First-principles data

| formula | space group | system | method | remark | result | experiment |
|---|---|---|---|---|---|---|
| RhSn | Pnma | - | r²SCAN | - | cell parameter a 5.833 angstrom; cell length b 3.905 angstrom; unit-cell parameter c 6.607 angstrom; crystallographic density Dx 9.782 g/cm³; ⟨dNN⟩ 2.659 angstrom; shortest Rh–neighbor distance in the first coordination shell 2.659 angstrom | - |
| Ta5Mn4Ni | P4/mmm, #123 | under an applied pressure of 12 GPa | DFT-LDA | - | DOS within ~0.2 eV of EF 0.570 states/eV per atom | - |
| C2H2N4O12 | P21/c | -1.2% biaxial strain in the (010) plane | r²SCAN | - | theoretical band gap 4.50 eV | - |
| ordered Ba0.8Ca0.2Te | R-3m, #166 | biaxially strained by +3% in the (0001) plane | HSE | - | out-of-plane strain ε⊥ for the (0001) orientation -2.878 % | - |
| Hf3Fe2Ni | I4/mmm, #139 | - | r²SCAN | - | theoretical band gap 0.00 eV | - |
| HfFeSi | P4/nmm | - | optB88-vdW | - | DOS within ~0.2 eV of EF 0.543 states/eV per atom | - |
| Sr2AlTaO6 | P4/mmm | started as P4/mmm (form 1) | SevenNet-l3i5 (machine-learned potential) | - | ΔHf -3.03 eV atom⁻¹ | - |
| Ge3Pb8C | P3m1, #156 | - | GGA-PBEsol | - | V/N 32.4 Å^3/atom | - |
| Co3CuNi4 | Cm, #8 | - | MACE-MPA-0 (machine-learned potential) | - | V/N 11.1 Å^3/atom | - |
| Cs3KAg2As2 | Pm | - | HSE | - | V/N 36.2 Å^3/atom | - |
| B2 TaRu | Pm-3m | at 4.5 GPa | DFT-LDA | - | V/N 15.0 Å^3/atom | TaRu (Pm-3m) at ambient pressure: volume 16.19 Å³/atom (diffraction) |
| Sc5MnPd4 | P4/mmm, #123 | ferromagnetic order | r²SCAN | doubtful | V/N 18.1 Å^3/atom | - |
| ordered Ta1.5Nb1.5W | Imm2, #44 | under an applied pressure of 12 GPa | SCAN | - | DOS within ~0.2 eV of EF 0.966 states/eV per atom | - |
| PdIr2Si2 | P-3m1, #164 | - | optB88-vdW | - | DOS within ~0.2 eV of EF 0.558 states/eV per atom | - |
| SrPbGe2O6 | Fm-3m, #225 | - | GGA-PBEsol | - | ΔHf -1.88 eV atom⁻¹ | - |
| V4GaC2As | P-6m2, #187 | - | WC | - | DOS within ~0.2 eV of EF 0.556 states/eV per atom | - |
| Pd2BiTe | P-6m2 | - | WC | - | DOS within ~0.2 eV of EF 0.517 states/eV per atom; average electron speed at the Fermi level 5.895 10⁵ m/s | - |
| Cs2CaZn2S4 | C2/m, #12 | -1% uniaxial strain parallel to [010] | HSE | - | V/N 26.9 Å^3/atom | - |
| K2SiBr6 | I4/m, #87 | - | HSE | - | crystallographic density Dx 3.426 g/cm³; ⟨dNN⟩ 2.642 angstrom; cell parameter a 7.294 angstrom; unit-cell parameter c 10.67 angstrom; mean Si-site bond distance (CN = 6) 2.402 angstrom | - |
| Ru3Ni3Ge2Si2 | Cm | -1% biaxial strain in the (010) plane | r²SCAN | - | cell parameter a 12.27 angstrom; cell length b 3.875 angstrom; unit-cell parameter c 6.853 angstrom; crystallographic density Dx 8.321 g/cm³; ⟨dNN⟩ 2.354 angstrom; shortest Ru–neighbor distance in the first coordination shell 2.392 angstrom | - |
| Al2B6N5P3 | P3m1, #156 | -1% uniaxial strain parallel to [1-100] | TM | - | optical reflectivity at a wavelength of 589 nm 22.85 %; index of refraction at 589 nm 2.831; k at 589 nm 0.036; index of refraction at 193 nm 3.032; k at 193 nm 1.533 | - |
| MnFe2MgN | P4/mmm, #123 | +2% biaxial strain in (001), no Poisson relaxation | DFT-LDA | - | magnetization M 0.70 μB/atom | - |
| AlBNP | C2/m, #12 | under an applied pressure of 15 GPa | mBJ | - | conduction-band effective mass 0.57 m0 | - |
| LaCuAg3Si2 | Amm2, #38 | biaxially strained by +1.5% in the (001) plane | r²SCAN | - | distance from silver to the furthest atom in its first coordination sphere 3.056 angstrom; out-of-plane strain ε⊥ for the (001) orientation -1.791 % | - |